Task: estimate the DFT-HSE06 result for Ba incorporated on the La sublattice (Ba_La) (next to 4 Ag and 8 Si) in orthorhombic La2AgSi3 [Fmmm] (1 in 8).
Answer: density of electronic states g(E) within roughly 0.4 eV on either side of the Fermi level 0.351 states/eV per atom

Q: What does r2SCAN+SOC give for NiAs-type SnCu [P63/mmc]?
A: The mean atomic volume is 19 Å3/atom.
In experiments on it, the volume is 19.33 Å³/atom (diffraction).

Q: What does DFT-r2SCAN give for the neutral O vacancy (V_O) (next to 1 Cu and 3 Ga) in cubic CuGa5O8 [F-43m] (28-atom cell, from the pure elements)?
A: The formation energy E_f is 4.1 eV.

Task: estimate the DFT-HSE06 result for ThPdPb [F-43m].
Answer: calculated width of the largest electronic gap close to E_F 0.444 eV and calculated HOMO-LUMO gap 0.444 eV

Task: estimate the MACE-MPA-0 (machine-learned potential) result for hexagonal Mo2Ru3Ni [P-6m2].
Answer: mean atomic volume 14 Å3/atom

Task: estimate the DFT-HSE06 result for neutral Pt on the Bi site (Pt_Bi) in cubic PtBiSb [P2_13] (24-atom cell, from the pure elements) (remark: doubtful: it includes the strain energy of another functional's geometry).
Answer: formation energy E_f 1.6 eV

Q: What does DFT-PBEsol give for tetragonal Nb3MoNi2Cu2 [P4mm]?
A: The density of electronic states g(E) within roughly 0.4 eV on either side of the Fermi level is 0.970 states/eV per atom.

Task: estimate the DFT-r2SCAN result for orthorhombic BaPbVO4 [Cmcm].
Answer: E_form -2.4 eV/atom

Q: What does vdW-DF-cx give for Mg substituting for Ni in ZrNi2Si2 [I4/mmm] (1 in 10) (remark: doubtful: it includes the strain energy of another functional's geometry)?
A: The ΔE_sub is 1.8 eV.

Task: estimate the DFT-HSE06 result for Sr2AgO2Br [R-3m].
Answer: calculated width of the largest electronic gap close to E_F 4.227 eV and calculated HOMO-LUMO gap 4.227 eV

Q: What does DFT-PBEsol give for a (001) film of Cr2TeO6 (about 9 Å thick)?
A: The largest atomic spin magnetic moment is 2.468 Bohr magnetons.

Q: What does rVV10 give for a sheet of monoclinic Sb2Se3 [P2_1/c] (2 layers)?
A: The electron effective mass m* is 0.34 m_0.